Simulation summary

When laffittite (AgHgAsS3) (-4.5% biaxial strain in the (001) plane, other dimensions held) is calculated with LAK, the direction-averaged hole mass mh (harmonic mean) is 0.870 m_0. We ran PW91 on Mg2Zn2S3Se [Amm2, orthorhombic] (-1% biaxial strain in the (100) plane) and found that its direction-averaged hole mass mh (harmonic mean) is 0.477 m_0. We ran DFT-PBE on Ba3CdSn4O12 [Pmm2] and found that its direction-averaged hole mass mh (harmonic mean) is 1.696 m_0. When Ag3Bi2SbS6 [P-3m1] is calculated with DFT-PBE (remark: doubtful: the gap is so narrow that the bands may be inverted), the direction-averaged hole mass mh (harmonic mean) is 0.277 m_0. We ran revTPSS on indium(III) chloride (InCl3) [R-3c, rhombohedral] and found that its direction-averaged hole mass mh (harmonic mean) is 1.096 m_0. When BaPbZr2O6 [P4/mmm, tetragonal] (+1% biaxial strain in the (001) plane, other dimensions held) is calculated with DFT (LDA) (remark: doubtful), the direction-averaged hole mass mh (harmonic mean) is 1.450 m_0. We ran DFT-PBEsol on SrPbHfTiO6 [I-4, tetragonal] (+2% biaxial strain in the (100) plane) and found that its direction-averaged hole mass mh (harmonic mean) is 1.026 m_0, its energy difference ΔE with respect to the unstrained lattice is 8.150 meV atom⁻¹ and its average in-plane stress (tensile positive) is 4.861 GPa. When Ba2HfZrO6 [Fm-3m, cubic] (+1% biaxial strain in the (001) plane) is calculated with DFT-r2SCAN, the direction-averaged hole mass mh (harmonic mean) is 1.216 m_0. When K3Sb2Cl9 [P321] (+3% biaxial strain in the (0001) plane) is calculated with optB88-vdW, the direction-averaged hole mass mh (harmonic mean) is 0.833 m_0. When BeMg3O4 [I-42m, tetragonal] is calculated with WC (remark: doubtful), the direction-averaged hole mass mh (harmonic mean) is 1.008 m_0. We ran DFT-PBEsol on KLiTa2O6 [R3, rhombohedral] (+1% uniaxial strain along [0001]) (remark: doubtful) and found that its direction-averaged hole mass mh (harmonic mean) is 1.870 m_0. When tetragonal PTO [P4mm, tetragonal] (+1.6% biaxial strain in the (110) plane) is calculated with DFT (LDA), the direction-averaged hole mass mh (harmonic mean) is 0.456 m_0, the energy difference ΔE with respect to the unstrained lattice is 4.228 meV atom⁻¹ and the average in-plane stress (tensile positive) is 3.417 GPa. We ran DFT-PBEsol on LiCrS2 [C2/m, monoclinic] and found that its direction-averaged hole mass mh (harmonic mean) is 1.535 m_0 and its maximum local spin moment is 2.654 Bohr magnetons. Experiment gives LiCrS2 (P-3m1) an ordered moment of 2.26 μB (powder, for Cr, neutron diffraction). We ran PBE+D3(BJ) on ordered In1.5Ga0.5O3 [R3, rhombohedral] (remark: doubtful) and found that its direction-averaged hole mass mh (harmonic mean) is 1.678 m_0. When Ga2PAs [P3m1] (+4.5% shear strain between [11-20] and [1-100]) is calculated with DFT-PBEsol, the direction-averaged hole mass mh (harmonic mean) is 0.156 m_0, the energy difference ΔE with respect to the unstrained lattice is 6.527 meV atom⁻¹ and the shear stress component is 2.174 GPa. When In2GaAlN4 [Cm, monoclinic] (+1.6% biaxial strain in the (001) plane) is calculated with DFT-PBEsol, the direction-averaged hole mass mh (harmonic mean) is 0.253 m_0, the energy difference ΔE with respect to the unstrained lattice is 5.356 meV atom⁻¹ and the average in-plane stress (tensile positive) is 4.161 GPa.